Calculated properties

NaYSe2 [R-3m] by GLLB-SC -> computed Eg 3.52 eV
fcc copper, pressure: 6 GPa by revPBE -> computed Eg 0.00 eV; vs lab value: Cu (Fm-3m) at ambient pressure: band gap 0 eV (a metal, no gap)
AlCuTa2 [P4/mmm] by DFT (PBEsol) -> computed Eg 0.00 eV
B3N2P [I-4m2], +2% biaxial strain parallel to (100), zero out-of-plane strain by HSE06@PBE -> computed Eg 1.98 eV
Na2LiCo3O6 [C2/m] by DFT (PBEsol) -> computed Eg 0.86 eV
xenotime YPO4 [I41/amd] by HSE06@PBE -> computed Eg 8.09 eV; vs lab value: optical gap 8.55 eV (powder, 7 K, exciton peak in VUV luminescence excitation spectrum)
Ga2Y [P6/mmm] by LAK -> computed Eg 0.00 eV; vs lab value: band gap 0 eV (C32, a metal, no gap)
rorisite (CaFCl) [P4/nmm] by GW (G0W0@PBE) -> computed Eg 9.04 eV
Al2NP [R3m], ε_biax = -1.6% in the (0001) plane by HSEsol (remark: doubtful: the step to a band edge, which was taken from another method's bands, may not hold here) -> computed Eg 0.00 eV
NiSi3P4 [I-42m], ε_biax = -1.5% in the (001) plane by DFT (PBEsol) -> computed Eg 0.21 eV
ordered In0.5Al0.5P [P3m1] by PBE+SOC -> computed Eg 1.45 eV; vs lab value: In0.5Al0.5P (zincblende random alloy, F-43m): smallest direct gap 2.6 eV (film, low-temperature optical absorption)
B19 IrW by DFT-LDA -> computed Eg 0.00 eV